compound, symmetry, functional, enthalpy of formation [eV per atom], observed
rock-salt zirconium(IV) carbide, -, "MACE-MPA-0 (a learned potential that was trained on PBE), at its own relaxed structure and not DFT's", -0.81, "formation enthalpy = -202.1 kJ/mol (cubic, NaCl-type)"
Ti3GeC2 MAX phase, -, GGA-PBE, -0.85, -
rhombohedral Na2Mg(CO3)2, R-3, vdW-DF2, -2.07, -
tetragonal La10OSe14, I41/acd, vdW-DF3-opt2, -2.21, -
alpha-ZrSi, Pnma, "MACE-MPA-0 (a learned potential that was trained on PBE), at its own relaxed structure and not DFT's", -0.95, "formation enthalpy = -37 kcal/mol, or -0.802 eV/atom (FeB type, 298 K)"
defect chalcopyrite mercury gallium sulfide, -, r²SCANh, -0.71, -
L12 LaPd3, Pm-3m, RPBE, -0.79, -
tetragonal CsAuCl3 perovskite, I4/mmm, vdW-DF2, -1.31, -
NbPt3, P21/m, rVV10, -0.65, -
kesterite-type CZGeSe, -, BLYP, -0.40, -
BiCu3O2(SeO3)2Cl francisite, -, r²SCAN+D3, -0.94, -
C15 ZrV2, Fd-3m, HSEsol, -0.01, -
monoclinic Na2CdGe2S6, Cc, r²SCAN, -0.81, -
cotunnite-type tin dichloride, Pnma, r²SCAN+rVV10, -1.22, formation enthalpy = -325 kJ/mol (298 K)
fluorite thorium(IV) oxide, -, HSEsol, -4.12, "formation enthalpy = -1222 kJ/mol, or -4.222 eV/atom (298 K)"
pyrite-type platinum diantimonide, -, r²SCAN, -0.53, "formation enthalpy = -161 kJ/mol (at 298 K, by direct synthesis calorimetry)"
CsCl-type thallium monobromide, -, GGA-PBE, -0.84, "formation enthalpy = -173 kJ/mol, or -0.897 eV/atom (CsCl type)"
tetragonal tungsten tetrachloride oxide (WOCl4), I4, r²SCANh, -1.36, "formation enthalpy = -671.11 kJ/mol (single crystal, 298.15 K, solution calorimetry)"
spinel zinc gallium oxide, -, revTPSS, -1.80, -
tetragonal Zr2Ga, I4/mcm, HSEsol, -0.54, "formation enthalpy = -160 kJ/mol (give or take 0.022, by direct synthesis calorimetry)"
β-magnesium molybdate, -, optB88-vdW, -2.56, "formation enthalpy = -1401.2 kJ/mol, or -2.4205 eV/atom (298 K)"
LuCo3, R-3m, AM05, -0.20, -
zinc-blende gallium monoarsenide, -, "PET-OMATPES (a learned potential that was trained on r²SCAN), at its own relaxed structure and not DFT's", -0.45, formation enthalpy = -17.7 kcal/mol (298 K)
CsBiGeS4, P21/c, RPBE, -0.64, -